First-principles data

Formula; Symmetry; System; Method; Remark; Volume [Å^3/atom]; expt.
Pd1 Ta1; P4/nmm; -; PET-OMat-S (machine-learned potential); -; 16.7; -
As2 Ga2 In5 Sb5; R3m; -; r2SCAN meta-GGA; -; 31.5; -
α-zinc pyrovanadate; C2/c; -; DFT (PBEsol); -; 13.2; Zn2V2O7 (C2/m): volume 12.71 Å³/atom (diffraction)
Bi2Si3O9; P63/m; -1.5% biaxial strain in the (10-10) plane; SevenNet-l3i5 (machine-learned potential); -; 14.1; -
C2 Cu1 Tb1; Amm2; -; r2SCAN meta-GGA; -; 12.6; -
Ca2ScNbO6; Fm-3m; -; DFT-LDA; -; 12.3; -
Al4 Ga1 N2 P3; I-4m2; -; r2SCAN meta-GGA; -; 15.7; -
Ga1 La1 Zn1; C2/m; -; PET-OMat-S (machine-learned potential); -; 22.9; -
Pd1 Pt7 Sn1; Imm2; -; MACE-MPA-0 (machine-learned potential); -; 16.1; -
alpha-carbon tetrafluoride; -; at 1 GPa; HSE06+D3; -; 12.1; CF4 (C2/c) at ambient pressure: volume 13.32 Å³/atom (diffraction)
L12 Fe3Pt; Pm-3m; spins parallel; DFT (PBEsol); -; 12.4; Fe3Pt (Pm-3m): volume 12.97 Å³/atom (diffraction)
Be1 Cd5 S3 Te3; Cm; -3.6% biaxial strain in the (001) plane; SevenNet-l3i5+D3(BJ) (machine-learned potential); -; 26.6; -
Nb1 Ni3; P2_1/m; -; DFT (PBEsol); -; 11.9; Nb1 Ni3 (Pmmn): volume 12.32 Å³/atom (diffraction)
platinum difluoride (PtF2); P4_2/mnm; -; DFT-LDA; doubtful: a missing or small moment may come from starting with too little spin, or none; 13.2; -
In3BAs2Sb2; P3m1; -; DFT (PBEsol); -; 27.5; -
cubic perovskite lanthanum aluminate; -; -2% biaxial strain in the (001) plane; r2SCAN meta-GGA; -; 10.6; unstrained LaAlO3 (Pm-3m): volume 11.11 Å³/atom (diffraction)